DFT results

formula & symmetry & case & functional & remark & result & measured \\
\hline
CaBe2N2 & I4/mcm & P substituting for N, 1 in 16 & HSE06 & - & theoretical largest spacing between adjacent energy levels near the Fermi level 3.128 eV; theoretical gap between the highest occupied and lowest unoccupied levels 3.128 eV & - \\
α-SnS & Pnma & Zr substituting for Sn, 1 in 16 & TASK & - & theoretical largest spacing between adjacent energy levels near the Fermi level 1.115 eV; theoretical gap between the highest occupied and lowest unoccupied levels 0.000 eV & undoped SnS (orthorhombic, Pnma): band gap = 1.09 eV (300 K, direct) \\
BaHAt & P4/nmm & - & GGA-PBEsol & - & theoretical largest spacing between adjacent energy levels near the Fermi level 2.380 eV; theoretical gap between the highest occupied and lowest unoccupied levels 2.380 eV & - \\
Cs2SnSb2 & C2/c & - & HSE06 & - & theoretical largest spacing between adjacent energy levels near the Fermi level 1.260 eV; theoretical gap between the highest occupied and lowest unoccupied levels 1.260 eV & - \\
Hf4ZrS10 & C2/m & As substituting for S (site 1 of 5), 5% As & ωB97X & doubtful: the moment doesn't fit the electron count, so bands are partly filled on this k-mesh & theoretical largest spacing between adjacent energy levels near the Fermi level 1.517 eV; theoretical gap between the highest occupied and lowest unoccupied levels 0.000 eV; total magnetization of the cell 0.500 Bohr magnetons; largest local spin magnetic moment μ_spin 0.179 Bohr magnetons & - \\
ordered Sc0.25In0.5Ga0.25N & R3m & - & revPBE0 & - & theoretical largest spacing between adjacent energy levels near the Fermi level 3.038 eV; theoretical gap between the highest occupied and lowest unoccupied levels 3.038 eV & - \\
CdZn3S2Se2 & Pm & Al substituting for Zn (site 2 of 3), 1 in 12 & HSE06 & - & theoretical largest spacing between adjacent energy levels near the Fermi level 2.315 eV; theoretical gap between the highest occupied and lowest unoccupied levels 0.000 eV & - \\
LiNbO2 & P6_3/mmc & Al_{Nb} center, substitution level 1/8 & RS-DDH & doubtful & theoretical largest spacing between adjacent energy levels near the Fermi level 0.614 eV & - \\
Ga5Al2As3Sb4 & Imm2 & - & HSE06 & - & theoretical largest spacing between adjacent energy levels near the Fermi level 0.702 eV; theoretical gap between the highest occupied and lowest unoccupied levels 0.702 eV & - \\
Al7P2AsSb4 & R3m & Pb substituting for Al (site 3 of 7), 1 in 28 & LC-ωPBE & doubtful & theoretical largest spacing between adjacent energy levels near the Fermi level 0.827 eV; total magnetization of the cell 0.000 Bohr magnetons; largest local spin magnetic moment μ_spin 0.021 Bohr magnetons & - \\
Zn8CdSe9 & Cm & dopants on nearby sites & HSE06 & - & theoretical largest spacing between adjacent energy levels near the Fermi level 2.109 eV; theoretical gap between the highest occupied and lowest unoccupied levels 2.109 eV; energy of the pair relative to the two isolated defects 0.068 eV & - \\
Tl2MnGeCl6 & R-3 & - & r²SCAN & not the ground state & theoretical largest spacing between adjacent energy levels near the Fermi level 2.250 eV; theoretical gap between the highest occupied and lowest unoccupied levels 2.250 eV & - \\
In3Ga2AlN6 & P2 & neutral V_{N} center (next to 1 Al, 1 Ga and 2 In), 24-atom supercell & HSE06 & - & theoretical largest spacing between adjacent energy levels near the Fermi level 2.010 eV; theoretical gap between the highest occupied and lowest unoccupied levels 0.000 eV & - \\
ordered Ge0.5Si2.5N4 & I-4 & neutral N_{i} center, 28-atom supercell & HSE06 & - & theoretical largest spacing between adjacent energy levels near the Fermi level 1.967 eV; theoretical gap between the highest occupied and lowest unoccupied levels 1.967 eV; total magnetization of the cell 1 Bohr magnetons; largest local spin magnetic moment μ_spin 0.388 Bohr magnetons & - \\
scheelite-type CaMoO4 & I4_1/a & vanadium-for-Mo substitution, substitution level 1/8 & GGA-PBEsol & - & theoretical largest spacing between adjacent energy levels near the Fermi level 3.220 eV; theoretical gap between the highest occupied and lowest unoccupied levels 0.000 eV & undoped CaMoO4 (tetragonal scheelite, I41/a): band gap = 4.5 eV (single crystal, optical absorption) \\
MgAgCl3 & P21/m & - & BLYP & - & theoretical largest spacing between adjacent energy levels near the Fermi level 2.871 eV; theoretical gap between the highest occupied and lowest unoccupied levels 2.871 eV & - \\